DFT results

formula  symmetry  case  method  remark  result  observed
InAlSb2  P-4m2  +2.4% uniaxial strain along [001]  PBE+D4  -  minimum optical phonon frequency ω_min at the Γ point (imaginary modes negative) 44.80 cm⁻¹  -
B1 sodium iodide  -  -  DFT-r2SCAN  -  temperature of fusion (T_fus) 827.1 K  melting point 935 K
rhombohedral MgScAlO4 (magnesium scandium aluminum oxide)  No. 160  pressurized to 4 GPa  MACE-MPA-0 (machine-learned potential)  -  average volume per atom 10.8 Å^3/atom  -
monoclinic NbMo3Se2Te6  No. 8  -  rev-vdW-DF2  -  theoretical energy band gap 0.00 eV  -
tetragonal Ti2AgIn intermetallic  No. 99  -  r2SCAN+SOC  -  N(E) within ~0.2 eV of E_F 0.914 states/eV per atom; Fermi velocity averaged over the Fermi surface 2.757 10⁵ m/s  -
LaScF6  P2/m  -  DFT-PBE  -  heat of formation -3.89 eV per atom  -
CuGaBr4  -  sheet, +1% biaxial strain in its plane  DFT-HSE06  -  theoretical energy band gap 1.80 eV  -
monoclinic Ti2NbN3 (titanium niobium nitride)  No. 12  -  revPBE  doubtful: it includes the strain energy of another functional's geometry  heat of formation -1.53 eV per atom  -
rhombohedral Li2TaNbO6 (lithium tantalum niobium oxide)  No. 146  +0.8% (0001) biaxial strain  LAK  doubtful  electron band mass 1.77 m0  -
rhombohedral Ru4Sn3Si (ruthenium tin silicide)  No. 146  -  PET-OMat-S (machine-learned potential)  without LO-TO splitting  highest-frequency Γ mode without LO–TO splitting 346 cm⁻¹  -
monoclinic AsP2  No. 11  -  PBE+D3(BJ)  -  avg. NN distance at the As site (8 neighbors) 2.799 Å  -
monoclinic ZnTeO4  No. 13  -  DFT-PBE  -  avg. NN distance at the Te site (6 neighbors) 1.978 Å  -
Ta2PdSe6 (tantalum palladium selenide)  -  isolated sheet, in-plane uniaxial ε = +1.6%, ⊥ shortest lattice translation  DFT-PBEsol  -  lattice parameter a 3.341 Å; b-axis length 19.05 Å; average nearest-neighbor distance 2.524 Å; separation of the outermost nuclei along the surface normal 3.868 Å; minimum first-shell distance around Pd 2.457 Å; maximum first-shell Pd–neighbour separation r_max 2.459 Å  -
cubic Ca6ZrO8 (calcium zirconium oxide)  No. 225  -  rigid-ion Morse (force field)  -  average volume per atom 14.5 Å^3/atom  -
monoclinic Sc4SeTe5  No. 8  -  DFT-r2SCAN  doubtful: it includes the strain energy of another functional's geometry  heat of formation -1.33 eV per atom  -
monoclinic WZrTe4 (tungsten zirconium telluride)  No. 11  -  PBE+D3(BJ)  -  mass density 8.179 g/cm3; average nearest-neighbor distance 2.810 Å; lattice parameter a 6.408 Å; b-axis length 3.623 Å; c-axis lattice parameter 13.86 Å; cell angle beta (conventional cell) 97.81 deg  -